formula & space group & theory & remark & result & experiment \\
\hline
Ta$_2$NbWO$_8$ & P$\bar{1}$, triclinic & PET-OMAD-S (machine-learned potential) & - & Hill shear modulus 107.0 GPa; isotropic Young's modulus in the Voigt–Reuss–Hill (VRH) scheme 282.6 GPa; highest phonon frequency at q = 0 for the cell used in the calculation 717.4 cm⁻¹ & - \\
Sc2TaNbO8 & P2 & MACE-MPA-0 (machine-learned potential) & - & Hill shear modulus 65.41 GPa; isotropic Young's modulus in the Voigt–Reuss–Hill (VRH) scheme 173.0 GPa; highest phonon frequency at q = 0 for the cell used in the calculation 789.7 cm⁻¹; mixing enthalpy with respect to P2/c ScTaO$_4$ and P2/c ScNbO$_4$ -0.610 meV per atom; Hill-averaged Poisson ratio 0.322; longitudinal wave speed c$_L$ in a polycrystal 6.638 km/s & - \\
SnSi$_5$C$_6$ & P3m1, trigonal & PET-MAD-S 1.6 (machine-learned potential) & - & Hill shear modulus 151.8 GPa; isotropic Young's modulus in the Voigt–Reuss–Hill (VRH) scheme 362.2 GPa; C11 419.4 GPa; C12 107.6 GPa; C13 59.14 GPa; C33 480.1 GPa & - \\
cubic diamond (C) & - & GGA-PBEsol & - & Hill shear modulus 526.6 GPa; isotropic Young's modulus in the Voigt–Reuss–Hill (VRH) scheme 1137 GPa; C11 1069 GPa; C12 141.9 GPa; C44 573.5 GPa; Hill-averaged Poisson ratio 0.080 & shear modulus = 534.3 GPa (diamond, Brillouin scattering), Young's modulus = 1000 GPa (diamond), C11 = 1076 GPa (diamond, single crystal, 293 K, ultrasonic), C12 = 125 GPa (diamond, single crystal, 298 K, adiabatic), C44 = 576 GPa (diamond, single crystal, 298 K, adiabatic), Poisson's ratio = 0.07 (diamond, indenter) \\
ordered Ta$_{0.5}$Nb$_{0.5}$P & Pc, monoclinic & GGA-PBEsol & doubtful & Hill shear modulus 117.4 GPa; isotropic Young's modulus in the Voigt–Reuss–Hill (VRH) scheme 297.0 GPa; Hill-averaged Poisson ratio 0.265; longitudinal wave speed c$_L$ in a polycrystal 6.396 km/s; transverse wave speed c$_T$ in a polycrystalline solid 3.615 km/s; elastic Debye temperature θ$_D$ 479.9 K & - \\
MgSiO$_3$ & Ibam, orthorhombic & SevenNet-0 (machine-learned potential) & - & Hill shear modulus 32.75 GPa; isotropic Young's modulus in the Voigt–Reuss–Hill (VRH) scheme 89.82 GPa; highest phonon frequency at q = 0 for the cell used in the calculation 1075 cm⁻¹; Hill-averaged Poisson ratio 0.371; longitudinal wave speed c$_L$ in a polycrystal 8.309 km/s; transverse wave speed c$_T$ in a polycrystalline solid 3.759 km/s & MgSiO3 (Pbca): Poisson's ratio = 0.215 (295 K, Voigt-Reuss-Hill average of measured elastic constants); MgSiO3 (bridgmanite (perovskite)): shear modulus = 175 GPa (polycrystal, 298 K, Brillouin scattering); MgSiO3 (bridgmanite, Pnma): longitudinal speed of sound = 10.94 km/s; MgSiO3 (perovskite, Pnma): transverse speed of sound = 6.69 km/s (298 K, isotropic average); MgSiO3 (phase not stated): Young's modulus = 90 GPa (ceramic) \\
Nb$_5$MoN$_6$ & P$\bar{6}$m2, hexagonal & PET-MAD-S 1.6 (machine-learned potential) & - & Hill shear modulus 167.8 GPa; isotropic Young's modulus in the Voigt–Reuss–Hill (VRH) scheme 410.2 GPa; C11 467.5 GPa; C12 181.3 GPa; C13 85.19 GPa; C33 576.7 GPa & - \\
InGa$_3$N$_3$As & Cm, monoclinic & PET-OMAD-S (machine-learned potential) & - & Hill shear modulus 42.20 GPa; isotropic Young's modulus in the Voigt–Reuss–Hill (VRH) scheme 109.2 GPa; highest phonon frequency at q = 0 for the cell used in the calculation 707.8 cm⁻¹; Hill-averaged Poisson ratio 0.294; longitudinal wave speed c$_L$ in a polycrystal 5.063 km/s; transverse wave speed c$_T$ in a polycrystalline solid 2.737 km/s & - \\
Pd$_3$Ni$_5$ & Pm, monoclinic & EAM (force field) & - & Hill shear modulus 49.00 GPa; isotropic Young's modulus in the Voigt–Reuss–Hill (VRH) scheme 131.8 GPa; Hill-averaged Poisson ratio 0.344 & - \\
MgTiNi$_2$Bi$_2$ & R3m, rhombohedral & GGA-PBEsol & - & Hill shear modulus 52.49 GPa; isotropic Young's modulus in the Voigt–Reuss–Hill (VRH) scheme 133.5 GPa; C11 167.8 GPa; C12 64.80 GPa; C13 61.60 GPa; C33 164.3 GPa & - \\
Zn$_{10}$S$_6$TeSe$_3$ & P1, triclinic & Stillinger-Weber (force field) & - & Hill shear modulus 33.93 GPa; isotropic Young's modulus in the Voigt–Reuss–Hill (VRH) scheme 89.47 GPa; highest phonon frequency at q = 0 for the cell used in the calculation 446.5 cm⁻¹; mixing enthalpy with respect to C2 Zn$_5$S$_3$Se$_2$ and C2 Zn$_5$S$_3$Te$_2$ 4.313 meV per atom & - \\
LiLa3Ag4 & Im-3m & PET-OMAD-S (machine-learned potential) & - & Hill shear modulus 13.75 GPa; isotropic Young's modulus in the Voigt–Reuss–Hill (VRH) scheme 37.79 GPa; highest phonon frequency at q = 0 for the cell used in the calculation 193.9 cm⁻¹ & - \\
HfZr$_2$Ti$_2$N$_5$ & R$\bar{3}$m, rhombohedral & PET-MAD-S 1.6 (machine-learned potential) & - & Hill shear modulus 139.3 GPa; isotropic Young's modulus in the Voigt–Reuss–Hill (VRH) scheme 347.6 GPa; C11 396.9 GPa; C12 122.8 GPa; C13 163.6 GPa; C33 376.4 GPa & - \\
L12 PdAu$_3$ & - & PET-MAD-S 1.6 (machine-learned potential) & - & Hill shear modulus 28.82 GPa; isotropic Young's modulus in the Voigt–Reuss–Hill (VRH) scheme 79.99 GPa; mixing enthalpy (reference states: Pd and Au, both in space group Fm$\bar{3}$m) -80.85 meV per atom; Hill-averaged Poisson ratio 0.388; longitudinal wave speed c$_L$ in a polycrystal 3.047 km/s; transverse wave speed c$_T$ in a polycrystalline solid 1.304 km/s & - \\
FeCoTi2 & Fm-3m & PET-OMat-S (machine-learned potential) & - & Hill shear modulus 64.99 GPa; isotropic Young's modulus in the Voigt–Reuss–Hill (VRH) scheme 172.2 GPa; mixing enthalpy with respect to Pm$\bar{3}$m FeTi and Pm$\bar{3}$m CoTi 8.909 meV per atom; Hill-averaged Poisson ratio 0.325; longitudinal wave speed c$_L$ in a polycrystal 6.113 km/s; transverse wave speed c$_T$ in a polycrystalline solid 3.115 km/s & - \\
RuCoIr2Si8 & Cmmm & MACE-MPA-0 (machine-learned potential) & - & Hill shear modulus 24.40 GPa; isotropic Young's modulus in the Voigt–Reuss–Hill (VRH) scheme 69.83 GPa; highest phonon frequency at q = 0 for the cell used in the calculation 354.5 cm⁻¹ & - \\